First-principles data

Rb2LuScS4 (space group P2/m) / mBEEF / volume per atom 26 Å³ per atom
CdZn3S4 (space group Pmm2) / DFT-HSE06 / calculated band-gap energy 2.9 eV; vs expt.: Cd0.25Zn0.75S (alloy, P63mc): band gap = 3.2 eV (film, optical absorption)
ZrSe2I2 (space group C2/m), -1% biaxial strain in the (001) plane / optB88-vdW / calculated band-gap energy 1.1 eV
Ca4AlCo3O10 (space group Cm) / DFT-PBEsol / average DOS within approximately ±0.4 eV of the Fermi level 0.466 states/eV per atom / spin polarization near the Fermi level -61.16 % / maximum local spin moment 2.490 μB
La2Rh (space group Pnnm) / MACE-MPA-0 (machine-learned potential) / enthalpy of formation -0.6 eV/atom
wolframite-type NiMoO4, +2.4% strain along [100], no Poisson relaxation / DFT-PBEsol (remark: not the ground state) / lowest zone-center optical phonon frequency (negative if imaginary) 106.7 cm⁻¹
Br2ICl (space group C2/m), (001) biaxial strain, ε = -1.5% / rVV10 (remark: doubtful: it relaxed to a cell whose proportions differ from the given one's by over 8%) / calculated band-gap energy 0.9 eV
Li2MgCdSb2 (space group P-4m2) / DFT (LDA) / calculated lowest direct band-gap energy E_dir 0.735 eV
HfV3C2N2 (space group P3m1) / DFT-r2SCAN / average DOS within approximately ±0.2 eV of the Fermi level 0.681 states/eV per atom
CuPt-type InAlP2, +2% strain applied along the [0001] axis / vdW-DF3-opt1 / calculated band-gap energy 1.2 eV; vs expt.: Al0.5In0.5P (alloy, F-43m): smallest direct gap = 2.61 eV (film, 6e+17 carriers per cm³, p-type cladding layer in laser structure, photoreflectance)
La4N2O3 (space group C2/m) / DFT-r2SCAN / me* 1.02 m_e
Sr2P2O7 (space group C2/m) / DFT-r2SCAN / static relative permittivity 8; vs expt.: Sr2P2O7 (α, Pnma): static permittivity = 7.1 (ceramic, at microwave frequency)